{"compound": "MoZrN₂", "space_group": "P6̄m2", "method": "DFT-PBE", "density of states within about 0.2 eV of the Fermi energy [states/eV per atom]": 0.501}
{"compound": "YGaAlN₃", "space_group": "P3m1", "method": "PET-OMat-S (machine-learned potential)", "volume [Å³ per atom]": 13}
{"compound": "Ni₂AuAg", "space_group": "P2/m", "method": "EAM (force field)", "K0 [GPa]": 141}
{"compound": "GaAlP₂", "space_group": "P4̄m2", "method": "DFT-PBE", "cell length a [Å]": 3.896, "c-axis lattice parameter [Å]": 5.499, "mass per unit volume [g/cm³]": 3.156, "average nearest-neighbor distance [Å]": 2.382}
{"compound": "CaFeCoBi₂", "space_group": "I4̄m2", "method": "DFT-PBE", "magnetic moment [μB/atom]": 0.9}
{"compound": "half-Heusler niobium iron antimonide", "method": "DFT-r2SCAN", "remark": "without LO-TO splitting", "highest Γ-point phonon frequency [cm⁻¹]": 266}
{"compound": "cuprite-type disilver oxide", "method": "DFT-PBEsol", "volume [Å³ per atom]": 17, "expt.": "volume = 17.98 Å³/atom (diffraction)"}
{"compound": "Ca₂ZrTiO₆", "space_group": "P4/mmm", "method": "RPBE", "calculated band gap Eg [eV]": 1.7}
{"compound": "Ag₂Ga₂SeTe₃", "space_group": "Pmm2", "system": "at p = 4.5 GPa", "method": "DFT-PBE", "remark": "doubtful", "density of states within about 0.2 eV of the Fermi energy [states/eV per atom]": 0.421}
{"compound": "ZB indium monophosphide", "system": "under biaxial strain of +2% in the (001) plane", "method": "GW (G₀W₀@PBEsol)", "calculated band gap Eg [eV]": 0.9, "expt.": "unstrained InP (zinc blende, F-43m): band gap = 1.34 eV (300 K)"}
{"compound": "CuPb₄Se₄S₄", "space_group": "R3m", "system": "under biaxial strain of +1.2% in the (0001) plane", "method": "PET-MAD-S 1.6 (machine-learned potential)", "ΔE vs. the undeformed cell [meV per atom]": 1.654, "⟨σ∥⟩ (tension positive) [GPa]": 0.810}
{"compound": "SrIrCd₄", "space_group": "Pmma", "system": "+3% equibiaxial strain in (001), other strain components zero", "method": "PET-MAD-S 1.6 (machine-learned potential)", "ΔE vs. the undeformed cell [meV per atom]": 14.20, "⟨σ∥⟩ (tension positive) [GPa]": 2.971}